GaU (Cmmm), started as Cmcm by DFT (LDA) (remark: doubtful) -> average volume per atom 19 Å3/atom; vs experiment: GaU (Cmcm): volume = 21.03 Å³/atom (diffraction)
BaSrCo2Rh4In8 (P2/m) by PET-OMat-S (machine-learned potential) -> incompressibility 60 GPa
In2Se6Ta3 (R32) by PET-MAD-S 1.6 (machine-learned potential) -> lowest zone-center optical phonon frequency (negative if imaginary) 21.13 cm^-1
AgCuIn6Ni4 (P2/m) by DFT-PBEsol -> density of electronic states g(E) within roughly 0.4 eV on either side of the Fermi level 0.454 states/eV per atom